Calculated properties

At the r²SCAN+rVV10 level, Bi1 Ge2 Se3 Y6 (space group C2/m) shows a nearest neighbours (Y–Ge) of 2.85 Å, a nearest neighbours (Y–Se) of 2.89 Å and a nearest neighbours (Y–Bi) of 3.02 Å. According to r²SCAN, LiHC2O2 (space group P-1) has an energy above hull of 159 meV/atom, a cohesive energy of 5.25 eV/atom and a density of 1.82 g/cm³. According to r²SCAN+U, Ba3 Ni2 Np1 O9 (space group P-3m1) has a nearest neighbours (Ni–O) of 2.01 Å, a nearest neighbours (Np–O) of 2.05 Å and a nearest neighbours (Ba–O) of 2.74 Å. At the r²SCAN+rVV10 level, Cs3 La1 Se6 Y2 (space group C2/m) shows a formation energy of -2.06 eV per atom. At the HSE level, Bi2 Cd1 O6 Pt1 (space group R3) shows a calculated least direct gap of 2.14 eV, a calculated band gap with spin-orbit coupling of 2.09 eV and a calculated least direct gap with spin-orbit coupling of 2.09 eV. At the r²SCAN+U level, O7 Ra1 Si2 V1 (space group I4/mmm) shows a mean electron effective mass of 22.00 electron masses. According to r²SCAN, ZrCoGe (space group P4/nmm) has a mean interband ε2 from 800 to 2500 nm of 28. At the r²SCAN+rVV10 level, Nb1 S1 Se2 (space group P21/m) shows a formation energy of -0.84 eV per atom. According to r²SCAN, YRh5Sn2 (space group Immm) (remark: elastically unstable) has an elastic constant (C44) of 45.9 GPa, an elastic constant (C55) of -10.9 GPa and an elastic constant (C66) of 50.1 GPa. At the r²SCAN level, Cu8 Ga1 Zn2 (space group C2/m) shows an elastic constant (C11) of 228 GPa, an elastic constant (C12) of 136 GPa, an elastic constant (C13) of 75.6 GPa, an elastic constant (C22) of 172 GPa, an elastic constant (C23) of 134 GPa and an elastic constant (C33) of 231 GPa. At the r²SCAN+rVV10 level, C10H16ClNO4 (space group P21/m) shows an electrons per atom (filled shells, C 2p) of 3.0, a band centre from the valence band top (filled shells, C 2p) of -4.07 eV, an electrons per atom (filled shells, H 1s) of 0.7, a band centre from the valence band top (filled shells, H 1s) of -5.01 eV, an electrons per atom (filled shells, O 2p) of 4.7 and a band centre from the valence band top (filled shells, O 2p) of -3.29 eV. At the r²SCAN+U+rVV10 level, Cl4 Co1 Tl2 (space group P21/m) shows a mean spins with what they induce (Co) of 3 μB. According to r²SCAN+rVV10, Rb3PrPm2Te6 (space group C2/m) (remark: 4f levels left out) has a calculated least direct gap of 2.06 eV, a calculated band gap with spin-orbit coupling of 1.25 eV and a calculated least direct gap with spin-orbit coupling of 1.94 eV. At the r²SCAN level, the 119Sn Mössbauer spectrum of Rh2PtSn4 (space group C2/m) shows a mean isomer shift against CaSnO3 or SnO2 of 1.93 mm/s. According to r²SCAN, Ag2 Au3 Zn2 (space group C2/m) has a formation energy of -0.12 eV per atom. At the r²SCAN level, GdCoSi3 (space group I4mm) shows a plasma frequency of 3.42 eV, a rms Fermi velocity of 4.91 ×10⁵ m/s, a resistivity times mean free path of 22.5 ×10⁻¹⁶ Ω m², a lowest plasma frequency of 2.62 eV, a highest plasma frequency of 3.76 eV and a resistivity times mean free path along best axis of 19.5 ×10⁻¹⁶ Ω m². At the r²SCAN level, ThCr2Si2-type PrCo2Si2 (space group I4/mmm) shows an interband ε2 (3 eV) of 10 and an interband ε2 (5 eV) of 8.7. At the r²SCAN+rVV10 shifted to the HSE06 gap level, Cd1 Hg1 Te2 (space group Pnma) shows a refractive index at 589 nm (along a) of 3.51, a refractive index at 589 nm (along b) of 3.41 and a refractive index at 589 nm (along c) of 3.03. According to r²SCAN, Au1 Nb6 V1 (space group Cmmm) has an interband ε2 (3 eV) of 17 and an interband ε2 (5 eV) of 12. At the r²SCAN level, LaTiOSe2 (space group C2/m) shows an elastic constant (C46) of 2.7 GPa. According to r²SCAN, La2CuAl2 (space group C2/m) has an elastic constant (C46) of 3.7 GPa. At the r²SCAN+rVV10 level, C10H10N2O2 (space group P21/c) shows a volume of 9.4 Å³ per atom. Experiment gives it a volume of 9.60 Å³/atom (98 K, diffraction). According to r²SCAN+U, F1 O4 V2 (space group Cc) has an energy above hull of 61 meV/atom and a density of 3.09 g/cm³. At the r²SCAN level, Cu2 In1 Pr1 (space group Fm-3m) shows a permittivity at 633 nm (ε1) of 5.6 and a permittivity at 633 nm (ε2) of 22.